DFT results

crystal	symmetry	case	theory	result	experiment
rutile SnO2	-	-	GGA-PBE	volume 12.5 Å^3/atom	volume 11.91 Å³/atom (diffraction)
hexagonal LuGdNi8B2	P6/mmm	-	PBE+U	a-axis lattice constant 4.953 Å; unit cell dimension c 6.946 Å	-
NbOBr3	C2/m	-	r2SCAN+D3(BJ)	softest optical mode frequency at q = 0 (negative if unstable) 30.15 cm-1	-
trigonal LiBS2	P3m1	ε = +2% along [0001], all other strain components zero	GGA-PBEsol	average electron effective mass 0.39 m₀	-